Calculated properties

Compound & Symmetry & System & Functional & Remark & Result & experiment \\
\hline
ZrWS4 & P2/m & - & r²SCAN+D3(BJ) & - & average W-site bond length (6 nearest neighbors) 2.438 Å & - \\
LuLa$_{6}$Se$_{8}$ & Fm$\bar{3}$m & - & PBEsol & - & mass per unit volume 6.365 g/cc; mean NN distance 2.920 Å; lattice parameter a 11.96 Å; average Lu-site bond length (6 nearest neighbors) 2.840 Å & - \\
Bi$_{2}$PbS$_{4}$ & R$\bar{3}$m & - & vdW-DF-C09 & - & atomic volume 25.7 Å^3/atom & Bi2PbS4 (Pnma): volume = 24.86 Å³/atom (diffraction) \\
carbon disulfide & P4$_{2}$/mnm & 0.5 GPa & rVV10 & - & CBM effective mass 0.94 m0 & - \\
Sn2SeTe & P4/mmm & on the lattice of Ge2SeTe & PET-OMat-S (machine-learned potential) & without LO-TO splitting & highest-frequency Γ mode without LO–TO splitting 161 1/cm & - \\
Zn$_{2}$Cu$_{9}$Ge & P4/mmm & - & MACE-MPA-0 (machine-learned potential) & - & incompressibility 120 GPa & - \\
Ta2Cr & I4/mmm & +1% uniaxial strain along [110] & SCAN & - & N(E) within ~0.2 eV of E$_{F}$ 1.035 states/eV per atom; mean Fermi velocity ⟨v$_{F}$⟩ 3.998 10⁵ m/s; E$_{strain}$ -0.089 meV/atom; uniaxial normal stress (compression negative) 0.378 GPa & - \\
Fe3Sn2 & R-3m & - & r2SCAN & - & net magnetization 1.38 μB/atom & net moment = 1.26 μB/atom (roughly, at 5 K, by magnetometry, on a single crystal) \\
PbSn$_{3}$Nb$_{2}$ & Fdd2 & - & rMS-RPBEl & doubtful: it includes the strain energy of another functional's geometry & ΔE$_{f}$ -0.11 eV/atom & - \\
Pt$_{2}$HfSe$_{6}$ & C2/m & - & r²SCAN+rVV10 & - & ΔE$_{f}$ -0.77 eV/atom & - \\
C40 tantalum disilicide & P6$_{4}$22 & - & PBEsol & - & reflectivity at 589 nm 50.50 %; n(589 nm) 5.032; optical extinction coefficient at a wavelength of 589 nm 2.068; n(193 nm) 1.924; optical extinction coefficient at a wavelength of 193 nm 3.426 & refractive index = 3.607 \\
Pd$_{18}$Re$_{2}$MgLi$_{3}$ & I4mm & - & SevenNet-0 (machine-learned potential) & - & atomic volume 15.1 Å^3/atom & - \\
AlZnY & P6$_{3}$/mmc & (0001)-plane biaxial strain: -1.2% & SevenNet-0 (machine-learned potential) & - & atomic volume 20.7 Å^3/atom & - \\
ScLiK$_{2}$Br$_{6}$ & I4/m & (001)-plane biaxial strain: +0.75% & r2SCAN & - & atomic volume 29.8 Å^3/atom & - \\
InYCO & P6$_{3}$mc & - & PBEsol & - & reciprocal of the direction-averaged inverse hole effective mass 0.505 m0; median of the optical transition energies 4.487 eV & - \\
V7Pd9 & I4/mmm & on the lattice of Mn7Pd9 & HISS & - & calculated E$_{g}$ 0.00 eV & - \\